Simulation summary

Bi3Pt2Mg (R3m, #160) / r2SCAN / volume: 24.6 Å³ per atom
cubic potassium hexabromostannate(IV) (Fm-3m, #225) / r2SCAN / formation energy: -1.35 eV per atom; vs measured: K2SnBr6 (phase not stated): formation enthalpy = -1218 kJ/mol (298 K)
LuTeCl (P2_1/m, #11) / PBE / formation energy: -1.67 eV per atom
HfZrSe3 (C2/m) / r2SCAN, from the optical spectrum / plasma energy of the free electrons: 3.88 eV
calcium carbodiimide (CaCN2) (R-3m, #166) / HSE06 / calculated band gap: 4.82 eV
Sn2CuPt (P-3m1, #164) / r2SCAN / calculated band gap: 0.00 eV
thallium fluorosilicate (Tl2SiF6) (Fm-3m, #225) / r2SCAN, of the electrons alone, at long wavelengths / refractive index: 1.594 / birefringence: 0.000; vs measured: refractive index = 1.546 (powder, at 589 nm, grain immersion in white light)
Bi3LaS6 (P2_1/m, #11) / r2SCAN+rVV10 / volume: 26.0 Å³ per atom
SrNb2O6 (Pmc21) / r2SCAN (remark: without LO-TO splitting) / highest zone-center phonon: 934 cm⁻¹
Ti3W2NiSi3 (Amm2) / r2SCAN with spin-orbit coupling / mean spin splitting at the Fermi level in r2SCAN: 78 meV
Cs2Au (I4/mmm) / r2SCAN / resistivity at 300 K of a square wire 8 nm wide in r2SCAN: 80.6 μΩ cm
RaBa2Cl6 (P-62m) / r2SCAN+rVV10 / magnetic moment: 0.00 μB per atom
AlIr3Mg2 (P6_3/mmc, #194) / r2SCAN / calculated band gap: 0.00 eV
Al6Re (Cmcm, #63) / r2SCAN+rVV10 / formation energy: -0.20 eV per atom
Cu12Li18P13 (R3, #146), wavelength: 633, thickness: 10 / r2SCAN, from the optical spectrum / plasma energy of the free electrons: 3.36 eV
LiSbS2 (C2/c, #15) / r2SCAN+rVV10 with independent particles and HSE06's gap / electronic permittivity by independent particles: 10.82 / spread of the onset of absorption between polarisations: 0.95 eV / limiting solar efficiency of a film 500 nm thick: 15.5 % / absorption coefficient at 589 nm: 15.10 per μm
LuSBr (Pbcn, #60) / r2SCAN+D4 / formation energy: -2.22 eV per atom
AcBiTe (P4/nmm) / rev-vdW-DF2 / density: 8.92 g/cm³ / energy above competing phases: -82 meV/atom / states at Fermi level: 0.19 per eV per atom
OsRhIr6 (Fm-3m) / LDA / reflectance at 58.4 nm by TDDFT: 31.1 % / reflectance at 30.4 nm by TDDFT: 2.38 % / depth of absorption at 58.4 nm by TDDFT: 3.5 nm / depth of absorption at 30.4 nm by TDDFT: 13.8 nm
ordered Sr0.5Ca0.5Tl8 (P4/mmm, #123) / r2SCAN / volume: 29.6 Å³ per atom
BiHgNa2 (Fm-3m, #225) / r2SCAN+rVV10, for the best-conducting or the mean polarisation (remark: above a zero of ε1 at 4.38 eV that is too damped to count) / energy of the lowest plasmon for the best-conducting or the mean polarisation: 5.39 eV
Zn6PtGe (Fm-3m, #225), wavelength: 532, thickness: 10 / PBEsol, for the best-conducting or the mean polarisation / energy of the lowest plasmon for the best-conducting or the mean polarisation: 14.26 eV
RbBO2 (R-3m) / HSE06 / calculated least direct gap: 6.21 eV
InCu3Pd4 (P4/mmm, #123) / r2SCAN / volume: 14.2 Å³ per atom